{"formula": "Bi2Si3O9", "sg": "#176", "case": "rhodium on the bismuth site, 1 in 4", "xc": "RS-DDH", "calculated widest DOS gap near the Fermi level E_F [eV]": 4.841, "calculated energy separation between the highest filled and lowest empty states [eV]": 4.841}
{"formula": "In3GaSe2S2", "sg": "#156", "case": "neutral gallium antisite on the selenium site (site 2 of 4), 48-atom cell", "xc": "r2SCAN+D3(BJ)", "calculated widest DOS gap near the Fermi level E_F [eV]": 0.647, "calculated energy separation between the highest filled and lowest empty states [eV]": 0.000}
{"formula": "CuFeBr2I2", "sg": "#5", "case": "neutral helium interstitial defect, 30-atom cell", "xc": "r2SCANh", "remark": "not the ground state", "calculated widest DOS gap near the Fermi level E_F [eV]": 1.323, "calculated energy separation between the highest filled and lowest empty states [eV]": 1.323, "total spin moment per cell [Bohr magnetons]": 25, "maximum local spin moment [Bohr magnetons]": 3.840}
{"formula": "Ba4SSe3", "sg": "#47", "case": "tellurium on the selenium site (site 1 of 2), 8.33% Te", "xc": "HSE06 hybrid DFT", "calculated widest DOS gap near the Fermi level E_F [eV]": 2.761, "calculated energy separation between the highest filled and lowest empty states [eV]": 2.761}
{"formula": "rhombohedral BiAlO3", "sg": "#161", "case": "nickel on the bismuth site, 1 in 8", "xc": "DFT (PBEsol)", "remark": "doubtful", "calculated widest DOS gap near the Fermi level E_F [eV]": 1.623}
{"formula": "NaCuMnSe2", "sg": "#8", "case": "lead on the copper site, 1 in 6", "xc": "N12", "calculated widest DOS gap near the Fermi level E_F [eV]": 0.548, "calculated energy separation between the highest filled and lowest empty states [eV]": 0.548}
{"formula": "Rb2CaCdF6", "sg": "#225", "case": "mercury on the cadmium site, 1 in 4", "xc": "DD-RSH-CAM", "calculated widest DOS gap near the Fermi level E_F [eV]": 9.976, "calculated energy separation between the highest filled and lowest empty states [eV]": 9.976}
{"formula": "bismuth oxyselenide (Bi2O2Se)", "sg": "#139", "case": "arsenic on the bismuth site, 1 in 18", "xc": "TASK", "calculated widest DOS gap near the Fermi level E_F [eV]": 1.706, "calculated energy separation between the highest filled and lowest empty states [eV]": 1.706}
{"formula": "CdIn2S2Se2", "sg": "#5", "case": "neutral indium vacancy (site 1 of 2), 35-atom cell", "measured": "undoped CdIn2S2Se2 (phase not stated): band gap 1.95 eV (298 K)", "xc": "PBEsol+D3(BJ)", "calculated widest DOS gap near the Fermi level E_F [eV]": 0.393, "calculated energy separation between the highest filled and lowest empty states [eV]": 0.000}
{"formula": "NaAlSe2", "sg": "#15", "case": "iodine on the selenium site, 1 in 16", "xc": "DFT (PBEsol)", "remark": "doubtful: the moment doesn't fit the electron count, so bands are partly filled on this k-mesh", "calculated widest DOS gap near the Fermi level E_F [eV]": 2.042, "calculated energy separation between the highest filled and lowest empty states [eV]": 0.000}
{"formula": "lithium aluminum diselenide (LiAlSe2)", "sg": "#33", "case": "neutral selenium vacancy (site 1 of 2), 32-atom cell", "measured": "undoped LiAlSe2 (Pna21): band gap 3.6 eV (powder, optical band gap)", "xc": "DD-r2SCANH", "calculated widest DOS gap near the Fermi level E_F [eV]": 4.262, "calculated energy separation between the highest filled and lowest empty states [eV]": 4.262}
{"formula": "discandium trisulfide (Sc2S3)", "sg": "#167", "case": "indium on the scandium site, 1 in 16", "measured": "undoped Sc2S3 (Fddd): band gap 2.8 eV", "xc": "DD-r2SCANH", "calculated widest DOS gap near the Fermi level E_F [eV]": 2.608, "calculated energy separation between the highest filled and lowest empty states [eV]": 2.608}
{"formula": "wurtz-stannite Ag2CdSiS4", "case": "hafnium on the cadmium site, 1 in 4", "measured": "undoped Ag2CdSiS4 (Pmn21): band gap 2.56 eV (powder, diffuse reflectance)", "xc": "HSE06 hybrid DFT", "calculated widest DOS gap near the Fermi level E_F [eV]": 2.281, "calculated energy separation between the highest filled and lowest empty states [eV]": 0.207}
{"formula": "cubic potassium metatantalate", "case": "neutral hydrogen interstitial defect, 40-atom cell", "measured": "undoped KTaO3 (Pm-3m): band gap 3.4 eV", "xc": "HSE06 hybrid DFT", "calculated widest DOS gap near the Fermi level E_F [eV]": 3.469, "calculated energy separation between the highest filled and lowest empty states [eV]": 0.000}
{"formula": "Na2ScCrO4", "sg": "#10", "case": "tin on the chromium site, 1 in 4", "xc": "r2SCAN0", "calculated widest DOS gap near the Fermi level E_F [eV]": 3.349, "calculated energy separation between the highest filled and lowest empty states [eV]": 1.753, "total spin moment per cell [Bohr magnetons]": 8, "maximum local spin moment [Bohr magnetons]": 2.663}
{"formula": "rhombohedral perovskite lanthanum gallium oxide", "case": "lead on the gallium site, 1 in 8", "measured": "undoped LaGaO3 (orthorhombic perovskite, Pnma): band gap 4.4 eV", "xc": "HSE06 hybrid DFT", "calculated widest DOS gap near the Fermi level E_F [eV]": 2.526, "calculated energy separation between the highest filled and lowest empty states [eV]": 0.972, "total spin moment per cell [Bohr magnetons]": 1, "maximum local spin moment [Bohr magnetons]": 0.316}
{"formula": "Mg3Hf2TiN6", "sg": "#12", "case": "neutral magnesium vacancy (site 2 of 2), 36-atom cell", "xc": "HSE06 hybrid DFT", "calculated widest DOS gap near the Fermi level E_F [eV]": 1.896, "calculated energy separation between the highest filled and lowest empty states [eV]": 0.000}
{"formula": "TlPS3", "sg": "#71", "case": "neutral sulfur antisite on the phosphorus site, 40-atom cell", "xc": "HISS", "calculated widest DOS gap near the Fermi level E_F [eV]": 1.448, "calculated energy separation between the highest filled and lowest empty states [eV]": 1.409, "total spin moment per cell [Bohr magnetons]": 1, "maximum local spin moment [Bohr magnetons]": 0.223}
{"formula": "trigermanium tetranitride (Ge3N4)", "sg": "#141", "case": "niobium on the germanium site (4-fold site), 1 in 12", "xc": "HSE06 hybrid DFT", "remark": "doubtful: a hybrid seldom loses a moment, so this one has probably kept a false state from its start", "calculated widest DOS gap near the Fermi level E_F [eV]": 2.837, "calculated energy separation between the highest filled and lowest empty states [eV]": 0.000, "total spin moment per cell [Bohr magnetons]": 0.000, "maximum local spin moment [Bohr magnetons]": 0.001}
{"formula": "ZnO", "sg": "F-43m", "case": "Pb substituting for Zn, 1 in 16", "measured": "undoped ZnO (zinc blende, F-43m): band gap 3.27 eV", "xc": "HSE06 hybrid DFT", "calculated widest DOS gap near the Fermi level E_F [eV]": 2.298, "calculated energy separation between the highest filled and lowest empty states [eV]": 2.298}
{"formula": "Cd3SSeTe", "sg": "Cc", "case": "Bi substituting for Te, 1 in 6", "xc": "HSE06 hybrid DFT", "remark": "doubtful: the run may have ended in a false, metastable or unconverged electronic or spin state", "calculated widest DOS gap near the Fermi level E_F [eV]": 0.511, "calculated energy separation between the highest filled and lowest empty states [eV]": 0.000, "total spin moment per cell [Bohr magnetons]": 0.000, "maximum local spin moment [Bohr magnetons]": 0.000}
{"formula": "In2Ga5P2As5", "sg": "#44", "case": "neutral indium vacancy (next to 4 As), 28-atom cell", "xc": "r2SCAN+SOC", "calculated widest DOS gap near the Fermi level E_F [eV]": 0.676, "calculated energy separation between the highest filled and lowest empty states [eV]": 0.000}
{"formula": "MgZnSe2", "sg": "#8", "xc": "TASK", "calculated widest DOS gap near the Fermi level E_F [eV]": 3.562, "calculated energy separation between the highest filled and lowest empty states [eV]": 3.562}
{"formula": "K2PdO2", "sg": "#36", "case": "neutral palladium vacancy, 30-atom cell", "xc": "DFT (PBEsol)", "calculated widest DOS gap near the Fermi level E_F [eV]": 1.208, "calculated energy separation between the highest filled and lowest empty states [eV]": 0.000}
{"formula": "Ca2TiO4", "sg": "#70", "case": "neutral xenon interstitial defect, 28-atom cell", "xc": "HSE06 hybrid DFT", "calculated widest DOS gap near the Fermi level E_F [eV]": 5.191, "calculated energy separation between the highest filled and lowest empty states [eV]": 5.191}
{"formula": "Sr3Sc4O9", "sg": "R3", "case": "Pb substituting for Sc (site 2 of 4), 1 in 8", "xc": "RS-DDH", "calculated widest DOS gap near the Fermi level E_F [eV]": 1.921, "calculated energy separation between the highest filled and lowest empty states [eV]": 1.419, "total spin moment per cell [Bohr magnetons]": 1, "maximum local spin moment [Bohr magnetons]": 0.185}
{"formula": "Ga3AlAs2Sb2", "sg": "#35", "xc": "DD-r2SCANH", "calculated widest DOS gap near the Fermi level E_F [eV]": 0.815, "calculated energy separation between the highest filled and lowest empty states [eV]": 0.815}
{"formula": "Mg5Zn3O8", "sg": "#166", "case": "copper on the magnesium site (site 2 of 3), 6.67% Cu", "xc": "r2SCAN+D3(BJ)-ATM", "remark": "doubtful: the cell's symmetry or starting geometry may have kept it from a lower structure", "calculated widest DOS gap near the Fermi level E_F [eV]": 1.021, "calculated energy separation between the highest filled and lowest empty states [eV]": 0.839}
{"formula": "Ga6PAs3Sb2", "sg": "C222", "case": "neutral Sb vacancy, 24-atom cell", "xc": "HSE06 hybrid DFT", "calculated widest DOS gap near the Fermi level E_F [eV]": 0.222, "calculated energy separation between the highest filled and lowest empty states [eV]": 0.000}
{"formula": "CaMg3O4", "sg": "Cmmm", "case": "Na substituting for Ca, 1 in 6", "xc": "HSE06 hybrid DFT", "calculated widest DOS gap near the Fermi level E_F [eV]": 5.853, "calculated energy separation between the highest filled and lowest empty states [eV]": 0.000}
{"formula": "In2Al3Sb5", "sg": "#8", "case": "gallium on the indium site, 1 in 6", "xc": "HSE06 hybrid DFT", "calculated widest DOS gap near the Fermi level E_F [eV]": 1.261, "calculated energy separation between the highest filled and lowest empty states [eV]": 1.261}
{"formula": "KCaClBr2", "sg": "#63", "case": "strontium on the potassium site, 1 in 6", "xc": "DFT (PBEsol)", "calculated widest DOS gap near the Fermi level E_F [eV]": 4.399, "calculated energy separation between the highest filled and lowest empty states [eV]": 0.000}